Ni3RuSi8 (Pm-3m) by DFT (PBE) => mean atomic volume 13.8 Å³/atom
Pd4Ni2Ge3 (Amm2), Li substituting for Pd (site 3 of 3), 12.5% Li by DFT (PBEsol) => mean density of states in a window of roughly ±0.4 eV centred on EF 0.231 states/eV per atom
TiMo3N2 (Imm2), (010) slab, film thickness 6.3 Å by DFT (PBEsol) => WF 3.90 eV
SnGe3Si2N8 (Pm) by DFT (PBE) => computed largest spacing between adjacent energy levels near the Fermi level 1.949 eV, computed HOMO-LUMO energy gap ΔEHL 1.949 eV
PtNiZn2, thin (110)-oriented layer, thickness ≈ 9 Å, indexed as {101} in the underlying tetragonal cell, Pd substituted for the outermost Ni by DFT (PBEsol) => WF 4.93 eV
Sc4InN5 (Immm), (010) slab, film thickness 9.0 Å by DFT (r2SCAN) => conduction band minimum below the vacuum level 2.87 eV
BaSrNbTiO6 (P4/nmm) by MACE-MPA-0 (machine-learned potential) => mean atomic volume 13.4 Å³/atom
TiNiSi4 (P4/mmm), Cu-for-Ni substitution, substitution level 1/4 by DFT (r2SCAN) => lattice parameter a 3.557 Å, lattice constant c 6.949 Å, mean dopant–neighbour distance over the 8 closest atoms 2.392 Å, lattice volume change on a per-atom basis 0.656 %
B2PN (P-4m2), S-for-P substitution, 6.25% S doping by BLYP => computed largest spacing between adjacent energy levels near the Fermi level 0.907 eV, computed HOMO-LUMO energy gap ΔEHL 0.000 eV
ZrTi2N3 (P-3m1), Nb-for-Zr substitution, 11.1% Nb doping by DFT (r2SCAN) => mean density of states in a window of roughly ±0.4 eV centred on EF 0.388 states/eV per atom
GeSiO4 (Cmmm), In-for-Ge substitution, substitution level 1/4 by DFT (r2SCAN) => lattice parameter a 6.111 Å, lattice parameter b 6.269 Å, lattice constant c 2.825 Å, mean dopant–neighbour distance over the 6 closest atoms 2.057 Å, lattice volume change on a per-atom basis 5.489 %
CoNi3Si4 (Pm), Pt substituting for Ni (site 1 of 3), 1 in 12 by DFT (PBEsol) => lattice parameter a 5.142 Å, lattice parameter b 3.280 Å, lattice constant c 5.652 Å, mean dopant–neighbour distance over the 10 closest atoms 2.540 Å, lattice volume change on a per-atom basis 1.764 %
Pb2SeTe (Pm) by DFT (PBE) => computed largest spacing between adjacent energy levels near the Fermi level 0.563 eV, computed HOMO-LUMO energy gap ΔEHL 0.563 eV [experiment: PbSe0.5Te0.5 (alloy, Fm-3m): band gap = 0.3 eV (300 K, optical gap)]
CoCuAl2 (Cmme), (110) slab, film thickness 8.5 Å by DFT (LDA) => computed band gap 0.00 eV
ZrTiSi4 (Amm2), neutral Zr vacancy defect, 30-atom supercell, referenced to the pure elements by optB88-vdW (remark: doubtful: it includes the strain energy of another functional's geometry) => formation energy 3.28 eV
CsVBr3 (P6_3/mmc), neutral Cs vacancy defect, 30-atom supercell, referenced to the pure elements by MACE-MPA-0 (machine-learned potential) (remark: not the ground state) => formation energy 2.25 eV
A15 Nb3Ga (Pm-3n) by rev-vdW-DF2 => mean density of states in a window of roughly ±0.4 eV centred on EF 1.267 states/eV per atom
HfTi2N3 (P-3m1), neutral Hf vacancy defect, 24-atom supercell by LAK => mean density of states in a window of roughly ±0.4 eV centred on EF 0.339 states/eV per atom
MnNiTiO4 (Imma) by LAK (remark: not the ground state) => net magnetic moment μ 1.00 Bohr magnetons per atom
gray elemental selenium, substitutional Sb, substitution level 1/27 by DFT (PBE) => mean dopant–neighbour distance over the 2 closest atoms 2.673 Å
Sc3AlN4 (P21/m), (010) surface, 7.7 Å film by DFT (PBEsol) => surface formation energy 2.88 J m⁻²
Hf2Ti2CN3 (R-3m), neutral C vacancy defect, 32-atom supercell, referenced to the pure elements by DFT (PBE) => formation energy 1.98 eV
NbWSe3Te (Pm) by PBE+D3(BJ) => lattice parameter a 5.885 Å, lattice parameter b 3.371 Å, lattice constant c 13.07 Å, interaxial angle β in the conventional cell 90.21 deg
Eu3Zn6As5P (P31m) by MACE-MPA-0 (machine-learned potential) => transverse wave speed cT in a polycrystalline solid 2.216 km s⁻¹, elastic-constant Debye temperature TD 263.5 K